First-principles data

Bi1 Sb1 Se1 Te2, 2D sheet; GGA-PBEsol; electron affinity: 4.63 eV
WMo (space group Cmmm), -1.6% uniaxial strain along [001]; AM05; calculated band gap: 0.00 eV
PbZn5S6 (space group P3m1), on the lattice of HgZn5S6; HSE06+D3(BJ); calculated smallest direct gap: 2.021 eV
Al3 Te4 (space group Fd-3m, #227), on the lattice of Ga3Te4; PBE+D3; density of states within about 0.4 eV of the Fermi level: 0.285 states/eV per atom
Cd1 Ge2 Li2 Sn1 (space group R3m, #160); GGA-PBEsol; lattice constant a: 4.452 Å; lattice constant c: 21.80 Å; density: 5.197 g/cm³; mean distance to the nearest neighbour: 2.648 Å
Ge1 O8 Si2 Sn1 (space group Imm2, #44); r²SCAN; volume: 9.3 Å³ per atom
ZnGe2O5 (space group P-1); HSE06@PBE; calculated smallest direct gap: 4.098 eV
wurtzite SiGe (space group P63mc), +3% biaxial strain in the (0001) plane, other dimensions held; GFN1-xTB (tight binding) (remark: without LO-TO splitting); highest zone-center phonon frequency: 302 cm⁻¹ [measured: Si0.5Ge0.5 (diamond-type random alloy, Fd-3m): highest zone-centre phonon 490 cm⁻¹ (film, 300 K, Raman scattering)]
L10 iron platinum (space group P4/mmm, #123); SevenNet-0 (machine-learned potential) (remark: without LO-TO splitting); highest zone-center phonon frequency: 139 cm⁻¹
Fe1 Nb1 Te4 (space group Pm, #6), +3% biaxial strain in the (001) plane; RPBE; calculated band gap: 0.00 eV
chromium oxide bromide (CrOBr), 2D sheet, -3% biaxial strain in its plane; GGA-PBEsol; hole mass (harmonic mean over directions): 0.516 m_e; largest spin moment on one atom: 2.331 μB; energy relative to the unstrained cell: 22.44 meV/atom; mean in-plane stress, positive in tension: -6.119 N/m
Mo1 N4 Ti2 Zr1 (space group R3m, #160), +2.25% shear strain between [0001] and [1-100]; GGA-PBE; density of states within about 0.2 eV of the Fermi level: 0.465 states/eV per atom; energy relative to the unstrained cell: 3.106 meV/atom; shear stress: 4.258 GPa
Li1 Na2 S6 Sc3 (space group P2/m, #10), at 20 GPa; GGA-PBE; calculated band gap: 0.00 eV
Bi1 In1 Ni2 (space group Pmn21, #31); GGA-PBE; density of states within about 0.2 eV of the Fermi level: 0.594 states/eV per atom
lithium indate (LiInO2) (space group R-3m, #166), +0.75% uniaxial strain along [0001]; HSE06@PBE; calculated smallest direct gap: 3.974 eV
Cl4 Cs1 K3 (space group Pm-3m, #221), +1.6% biaxial strain in the (001) plane; HSE; calculated band gap: 5.70 eV
Eu2HgCd (space group Fm-3m); PET-OMat-S (machine-learned potential); formation energy: -0.48 eV per atom
PbFe2SnO6 (space group R3); GGA-PBE; lattice constant a: 5.460 Å; lattice constant c: 14.40 Å; density: 7.150 g/cm³; mean distance to the nearest neighbour: 2.023 Å; shortest distance from Pb to its first shell of neighbours: 2.453 Å; longest distance from Pb to its first shell of neighbours: 2.620 Å
Mg1 S6 Sn1 Y2 (space group P-6m2, #187); GGA-PBE; volume: 24.6 Å³ per atom
In2GaAlSe6 (space group R3); GGA-PBEsol (remark: doubtful); density of states within about 0.2 eV of the Fermi level: 0.015 states/eV per atom
LaScO3 (space group R-3c); GGA-PBE; hole mass (harmonic mean over directions): 0.837 m_e
Ga3 O6 Sc1 (space group Cm, #8), +0.8% biaxial strain in the (001) plane; GGA-PBEsol; energy relative to the unstrained cell: 0.794 meV/atom; mean in-plane stress, positive in tension: 1.504 GPa
Ru3Ge2 (space group P-6m2); GGA-PBEsol (remark: doubtful: the average over energy may be far from the value at the Fermi level itself, and can even change the other way); density of states within about 0.2 eV of the Fermi level: 1.181 states/eV per atom
Rb2KFeF6 (space group Fm-3m); GGA-PBEsol; density: 3.636 g/cm³; mean distance to the nearest neighbour: 2.234 Å; lattice constant a: 8.853 Å; mean distance from the Fe site to its 6 nearest neighbours: 1.938 Å [measured: a = 8.869 Å (293 K, diffraction)]
Co3Pd4Ni3 (space group Cm), -0.8% uniaxial strain along [100]; GGA-PBEsol; volume: 12.2 Å³ per atom
O1 S1 Sn2 (space group P-4m2, #115); rev-vdW-DF2; formation energy: -0.65 eV per atom
C1 Cr1 N1 Ti1 (space group Cm, #8), +3.6% uniaxial strain along [010]; LAK; density of states within about 0.4 eV of the Fermi level: 0.096 states/eV per atom; largest spin moment on one atom: 2.603 μB; energy relative to the unstrained cell: 18.18 meV/atom; uniaxial stress, positive in tension: 16.18 GPa
SnSeS, sheet, +0.75% biaxial strain in its plane; DFT-LDA; calculated band gap: 0.82 eV
Ga1 In3 S6 (space group R3, #146), +1.5% uniaxial strain along [11-20]; PET-OMAD-S+D3(BJ) (machine-learned potential); volume: 20.4 Å³ per atom
O6 Ru1 Sn1 Sr2 (space group I4/m, #87), -0.5% biaxial strain in the (100) plane; BLYP (remark: not the ground state); net magnetic moment: 0.20 μB per atom
niobium monophosphide (NbP) (space group P-6m2, #187); revPBE; density of states within about 0.2 eV of the Fermi level: 0.264 states/eV per atom; mean Fermi velocity: 3.058 10⁵ m/s; energy relative to the I41md structure: 8.84 meV/atom
Cd3 Hg1 Se4 (space group Pm, #6); PBE+D3(BJ); calculated band gap: 0.17 eV